WC run on RuAl2 (space group I4/mmm, No. 139) finished: atomic volume = 13.8 Å3/atom
PBEsol run on hcp Cu (space group P63/mmc) finished: atomic volume = 11.3 Å3/atom; vs experimental value: Cu (Fm-3m): volume = 11.81 Å³/atom (diffraction)
PBEsol run on ordered Na0.5Li0.5TiO2 (space group C2/m, No. 12), biaxial ε_∥ = -2%, (001) plane finished: atomic volume = 9.4 Å3/atom
r²SCAN run on InGa4AlP6 (space group P3m1, No. 156) finished: atomic volume = 21.2 Å3/atom
PET-OMat-S (machine-learned potential) run on Ge2Sc2Te5 (space group Cm, No. 8) finished: atomic volume = 29.5 Å3/atom
PET-OMat-S (machine-learned potential) run on WP (space group P-6m2, No. 187), biaxial ε_∥ = +3%, (0001) plane finished: atomic volume = 15.2 Å3/atom; vs experimental value: unstrained WP (Pnma): volume = 14.39 Å³/atom (diffraction)
PBE+D3(BJ) run on ReSSe (space group R3m, No. 160) finished: atomic volume = 17.9 Å3/atom
PBE run on EuSrO2 (space group P2/m, No. 10) finished: atomic volume = 16.9 Å3/atom
PBEsol run on LuY (space group Pm-3m, No. 221) finished: atomic volume = 29.5 Å3/atom
rigid-ion Morse (force field) run on Co2SiO4 (space group Fd-3m), +1.5% biaxial strain in the (001) plane finished: atomic volume = 9.9 Å3/atom; vs experimental value: unstrained Co2SiO4 (Pnma): volume = 10.54 Å³/atom (diffraction)
PBE run on ZrTaMn (space group Imma, No. 74) finished: atomic volume = 17.4 Å3/atom
SevenNet-l3i5 (machine-learned potential) run on RbNaGeF6 (space group P3m1, No. 156) finished: atomic volume = 17.0 Å3/atom
PBE+D3(BJ) run on CuAlS2 (space group R-3m, No. 166) finished: atomic volume = 18.2 Å3/atom; vs experimental value: CuAlS2 (I-42d): volume = 18.38 Å³/atom (diffraction)
PBEsol run on Nd2AlGaO6 (space group R-3) finished: atomic volume = 10.9 Å3/atom
PBEsol run on ordered In0.25Ga0.25Al0.5N (space group P-6m2, No. 187), at a pressure of 2 GPa finished: atomic volume = 11.4 Å3/atom
PBE+D3(BJ) run on AuSbAsCl (space group P3m1, No. 156) finished: atomic volume = 25.4 Å3/atom